DFT results

| crystal | symmetry | system | method | result | measured |
|---|---|---|---|---|---|
| AgCuHgPbSe4 | No. 82 | - | r2SCAN+SOC | near-Fermi-level density of states (DOS, window half-width ≈ 0.2 eV) 0.212 states/eV per atom | - |
| hexagonal Be3N2 | - | - | PET-OMat-S (machine-learned potential) | average volume per atom 7 Å³ per atom | Be3N2 (Ia-3): volume = 6.75 Å³/atom (diffraction) |
| titanium tantalum nitride (TiTaN2) | No. 164 | - | PBEsol | heat of formation -1.4 eV/atom | - |
| cadmium mercury sulfide (Cd5Hg3S8) | No. 156 | -3% biaxial strain in the (0001) plane, other dimensions held | r2SCAN50 | calculated minimum direct band gap 3.771 eV | - |
| PbMg4Te2Se3 | No. 8 | - | PET-MAD-S 1.6 (machine-learned potential) | incompressibility 34 GPa | - |
| scandium gallium phosphide (Sc3GaP4) | No. 6 | - | r2SCAN | heat of formation -1.1 eV/atom | - |
| copper scandium aluminum telluride (CuSc4AlTe8) | No. 111 | - | r2SCAN | reciprocal of the direction-averaged inverse hole effective mass 1.234 m₀ | - |
| BiInSb2S6 | No. 160 | - | rVV10 | average volume per atom 25 Å³ per atom | - |